Calculated properties

When Ni3In (P63/mmc) is measured, the formation enthalpy is -47.1 kJ/mol, or -0.122 eV per atom (at 298 K). With TPSS, we obtain for Ni3In (Pm-3m) (spins ferromagnetic) (remark: doubtful: it includes the strain energy of another functional's geometry) an E_form of -0.06 eV atom⁻¹. Calculations on Sr2Ni3Sb4 (P-4m2) with GGA-PBEsol yield an E_form of -0.57 eV atom⁻¹. With r²SCAN, we obtain for Cu2CdSiSe2Te2 (C2) an E_form of -0.34 eV atom⁻¹. With SevenNet-l3i5 (machine-learned potential), we obtain for Ni5TlP (P4/mmm) an E_form of -0.14 eV atom⁻¹. With MS-B86bl, we obtain for SrPdZnAs2 (I-4m2) (remark: doubtful: it includes the strain energy of another functional's geometry) an E_form of -0.66 eV atom⁻¹. Calculations on ZrSiC2 (Pmc21) with HSE (remark: doubtful: it includes the strain energy of another functional's geometry) yield an E_form of -0.18 eV atom⁻¹. With AM05, we obtain for PuRu3B2 (P6/mmm) an E_form of -0.46 eV atom⁻¹. Calculations on IrTeBr (C2/m) with r²SCAN+D3(BJ) yield an E_form of -0.41 eV atom⁻¹. Calculations on Ac2SeH4 (R-3m) with TM yield an E_form of -1.08 eV atom⁻¹. Calculations on HfSb (Fm-3m) with RPA@r²SCAN yield an E_form of -0.39 eV atom⁻¹. Calculations on PbCdSe2 (I-42d) with LDA yield an E_form of -0.35 eV atom⁻¹. Calculations on ZrPt6Ag (Amm2) with GGA-PBEsol yield an E_form of -0.54 eV atom⁻¹. Calculations on AgPbSeF (P4/nmm) with GGA-PBEsol yield an E_form of -1.01 eV atom⁻¹. Calculations on Co5Al (P4/mmm) with HSE (remark: doubtful: it includes the strain energy of another functional's geometry) yield an E_form of -0.18 eV atom⁻¹. In experiments on SrTiO3 (cubic, Pm-3m), the formation enthalpy is -1684 kJ/mol, or -3.491 eV/atom. With LDA, we obtain for SrTiO3 (Amm2) (remark: doubtful) an E_form of -3.68 eV atom⁻¹. With rVV10, we obtain for NbSnPtSe6 (R3) an E_form of -0.41 eV atom⁻¹. With HSE, we obtain for NbPt2Al5 (I4/mmm) an E_form of -0.75 eV atom⁻¹. With HSE, we obtain for ZnIrF6 (P-31c) an E_form of -1.93 eV atom⁻¹. Calculations on Ti2TaRu (Ama2) with SevenNet-0 (machine-learned potential) yield an E_form of -0.40 eV atom⁻¹. With PET-OMat-S (machine-learned potential), we obtain for CoAg2Cu2Al5 (Cm) an E_form of -0.18 eV atom⁻¹. Calculations on a two-dimensional (2D) nanosheet of SnSeTe with r²SCAN+rVV10 yield an E_form of -0.21 eV atom⁻¹. With RPA@r²SCAN, we obtain for RbAsF4 (C2) (remark: doubtful: it includes the strain energy of another functional's geometry) an E_form of -2.52 eV atom⁻¹. With SevenNet-l3i5 (machine-learned potential), we obtain for CrZn12 (Im-3) (remark: not the ground state) an E_form of 0.03 eV atom⁻¹. With GGA-PBEsol, we obtain for Pt6CoSi7 (P4/mmm) an E_form of -0.31 eV atom⁻¹. With SOGGA, we obtain for W2Mo2SeTe7 (Cm) (remark: doubtful: it includes the strain energy of another functional's geometry) an E_form of -0.24 eV atom⁻¹. With r²SCAN, we obtain for Ag2InAlSSe3 (P1) an E_form of -0.66 eV atom⁻¹. Calculations on CaPtSn (P213) with LDA (remark: doubtful: it includes the strain energy of another functional's geometry) yield an E_form of -0.73 eV atom⁻¹. Calculations on Mg2CdAs2O8 (P-1) with MS-B86bl (remark: doubtful: it includes the strain energy of another functional's geometry) yield an E_form of -1.67 eV atom⁻¹. Calculations on SnGe3Si6 (Imm2) with GGA-PBEsol yield an E_form of 0.05 eV atom⁻¹. Calculations on TaNb5As6 (Amm2) with r²SCAN yield an E_form of -0.77 eV atom⁻¹. With HSE, we obtain for Bi2Sb2Se3Te3 (Pm) (remark: doubtful: it includes the strain energy of another functional's geometry) an E_form of 0.05 eV atom⁻¹. With RPA@r²SCAN, we obtain for CsRbPtH4 (I-4m2) an E_form of -0.40 eV atom⁻¹.